DFT results

CdHgZn<sub>2</sub>S<sub>4</sub> (I-42m, no. 121) by MACE-MPA-0 (machine-learned potential) => formation energy per atom -0.59 eV/atom
LiBaCoH<sub>6</sub> (F-43m, no. 216) by r2SCAN-L => formation energy per atom -0.42 eV/atom
Na2TlNbO4 (I-42m) by MACE-MPA-0+D3(BJ) (machine-learned potential) => formation energy per atom -2.08 eV/atom
Pb<sub>2</sub>Zn<sub>2</sub>SeTe<sub>3</sub> (P-4m2, no. 115) by DFT-HSE06 => formation energy per atom -0.41 eV/atom
Mg4Ta2Ni3Pd3 (P4/mmm) by DFT-PBEsol => formation energy per atom -0.34 eV/atom
2H-TaS<sub>2</sub> by LDA+SOC => formation energy per atom -1.23 eV/atom [observed: formation enthalpy = -354 kJ/mol (powder, Kubaschewski's thermochemical tables)]
ZrNb<sub>2</sub>Si<sub>2</sub>C<sub>5</sub> (P3m1, no. 156), P3m1-ordered, unlike-pair fraction 30% by DFT-HSE06 (remark: doubtful: it includes the strain energy of another functional's geometry) => formation energy per atom -0.01 eV/atom
Ti<sub>2</sub>Nb<sub>2</sub>CN (P3m1, no. 156) by MACE-MPA-0 (machine-learned potential) => formation energy per atom -0.85 eV/atom
RbNaCuP (P2<sub>1</sub>/m, no. 11) by DFT-r2SCAN => formation energy per atom -0.41 eV/atom
Au12In3Sn (P4/mmm) by DFT-r2SCAN => formation energy per atom -0.08 eV/atom
Mn2Co4AlGe (R-3m) by DFT-PBEsol => formation energy per atom -0.32 eV/atom
IrSbSe (P2<sub>1</sub>/c, no. 14) by TM (remark: doubtful: it includes the strain energy of another functional's geometry) => formation energy per atom -0.43 eV/atom
Hf<sub>4</sub>Fe<sub>3</sub>Rh (P4/mmm, no. 123) by MACE-MPA-0 (machine-learned potential) => formation energy per atom -0.46 eV/atom
Y<sub>5</sub>Zn<sub>3</sub> (P6<sub>3</sub>/mcm, no. 193) by SevenNet-0 (machine-learned potential) => formation energy per atom -0.26 eV/atom
HfZr2TiN2 (Amm2) by SCAN => formation energy per atom -1.41 eV/atom
Ga<sub>4</sub>Al<sub>2</sub>PSb<sub>5</sub> (P3m1, no. 156) by PET-OMAD-S (machine-learned potential) => formation energy per atom -0.15 eV/atom
YInHf<sub>2</sub>O<sub>7</sub> (Imma, no. 74) by r2SCAN+rVV10 => formation energy per atom -3.32 eV/atom
FeZn<sub>2</sub>Al<sub>3</sub>Ga<sub>3</sub> (P-62m, no. 189) by DFT (LDA) (remark: doubtful: it includes the strain energy of another functional's geometry) => formation energy per atom -0.08 eV/atom
ZrInAl<sub>2</sub> (P4/mmm, no. 123) by DFT-HSE06 => formation energy per atom -0.38 eV/atom
Ca<sub>3</sub>SnNb<sub>2</sub>O<sub>9</sub> (P-3m1, no. 164) by DFT-HSE06 (remark: doubtful: it includes the strain energy of another functional's geometry) => formation energy per atom -2.51 eV/atom
YSc2Ga2N5 (R3m) by DFT-r2SCAN => formation energy per atom -1.29 eV/atom
HfZr2Se3Te3 (P3m1) by rev-vdW-DF2 => formation energy per atom -1.12 eV/atom
Mg6Pd8PbAs (P2/m) by DFT-r2SCAN => formation energy per atom -0.61 eV/atom
NiRuAl3 (Cmcm) by DFT-HSE06 (remark: doubtful: it includes the strain energy of another functional's geometry) => formation energy per atom -0.66 eV/atom
Ti5Rh4Pt (P4/mmm) by BLYP (remark: doubtful: it includes the strain energy of another functional's geometry) => formation energy per atom -0.77 eV/atom
chalcopyrite AgAlSe<sub>2</sub> by mBEEF => formation energy per atom -0.72 eV/atom
RbMnSe<sub>2</sub> (C2/c, no. 15) by DFT-PBEsol => formation energy per atom -0.74 eV/atom
LaTaN2O (Fmmm) by SCAN (remark: doubtful: it includes the strain energy of another functional's geometry) => formation energy per atom -2.22 eV/atom
YScAl<sub>6</sub> (P4/mmm, no. 123) by DFT-PBEsol => formation energy per atom -0.46 eV/atom
Mg3Sr3SeTeS4 (C2, no. 5) by DFT-r2SCAN => formation energy per atom -1.84 eV/atom
YAu<sub>2</sub>SnAl (P4/nmm, no. 129) by SevenNet-l3i5 (machine-learned potential) => formation energy per atom -0.60 eV/atom
MnFe<sub>2</sub>Al<sub>4</sub> (R-3m, no. 166) by RPA@PBEsol (remark: doubtful: it includes the strain energy of another functional's geometry) => formation energy per atom -0.23 eV/atom